Computed values

* P2 Se3 (space group P21/c), +2.4% axial strain in the [100] direction: PBE+D3(BJ) mean transverse strain -0.294 %
* C1 N1 Nb1 Ta1 (space group P63mc): vdW-DF-C09 volume 11.0 Å³/atom
* Ge2 Sc2 Te5 (space group P-3m1), ordered, space group P-3m1, 0% unlike pairs: rev-vdW-DF2 volume 27.5 Å³/atom
* Cu1 In1 S2 (space group C2/m): PET-MAD-S 1.6 (machine-learned potential) energy of formation -0.49 eV/atom; vs experiment: Cu1 In1 S2 (I-42d): formation enthalpy -221.7 kJ/mol
* CsCl-type CoAl, under 3 GPa: DFT (PBE) density of states within about 0.2 eV of the Fermi level 0.419 states/eV per atom, mean Fermi velocity 2.861 10⁵ m/s
* La1 Na1 O6 Ti2 (space group I-42m), under 8 GPa: DFT (PBEsol) (remark: doubtful) mean electron mass 0.67 m_e
* Mg4 S2 Se1 Te1 (space group P3m1): DFT (r2SCAN) lowest optical phonon at the zone centre (negative if imaginary) 38.80 cm⁻¹
* B6 P1 (space group R-3m), under 4.5 GPa: HSE06@PBE (remark: doubtful: the k-points may have missed a band edge, or a crossing of bands) theoretical smallest direct gap 3.534 eV
* Hg1 Se1 Te1 Zn1 (space group R3m), using the CdZnSeTe cell parameters: hybrid DFT (HSE06) theoretical smallest direct gap 0.667 eV
* antiperovskite Ni3ZnN: SCAN energy of formation -0.17 eV/atom
* rock-salt VC: DFT (PBEsol) density 5.997 g/cm³, mean distance to the nearest neighbour 2.058 Å, lattice constant a 4.116 Å, mean distance from the C site to its 6 nearest neighbours 2.058 Å; vs experiment: density 5.77 g/cm³ (specific gravity), a = 4.169 Å (NaCl type, stoichiometric composition)
* Al1 Te4 V1, nanosheet: DFT (PBEsol) energy of formation -0.22 eV/atom
* S2 Se1 Sn4 Te1 (space group C2/m), biaxial ε∥ = +0.5%, (100) plane: DFT (PBE) energy relative to the unstrained cell 0.307 meV/atom, mean in-plane stress, positive in tension 0.353 GPa
* O3-type NaCoO2, -4.5% [0001] uniaxial strain, lateral dimensions fixed: DFT (PBEsol) lowest optical phonon at the zone centre (negative if imaginary) 234.9 cm⁻¹
* Se1 Te1 W1 (space group P63mc), biaxial ε∥ = -0.75%, (0001) plane: PET-OMat-S+D3(BJ) (machine-learned potential) energy relative to the unstrained cell 1.499 meV/atom, mean in-plane stress, positive in tension -1.460 GPa
* As2 Nb1 (space group I4/mmm): vdW-DF-C09 volume 16.9 Å³/atom; vs experiment: As2 Nb1 (C2/m): volume 18.01 Å³/atom (295 K, diffraction)